When Li2AuSn [F-43m] is calculated with DFT-PBEsol, the atomic volume is 17 Å³/atom. Measurements on it find a volume of 16.68 Å³/atom (diffraction).

We ran BLYP on Ta2RuAl [I4/mmm, tetragonal] and found that its average DOS within approximately ±0.2 eV of the Fermi level is 1.050 states/eV per atom and its avg. Fermi velocity vF is 3.824 10⁵ m/s.

When NaInSe2 [R-3m, rhombohedral] is calculated with HSE06@PBE, the computed minimum vertical band gap is 2.083 eV.

When CuRh [P-3m1] is calculated with PET-MAD-S 1.6 (machine-learned potential), the wavenumber of the lowest-lying optical phonon at the Brillouin zone centre (negative if imaginary) is 86.58 cm⁻¹.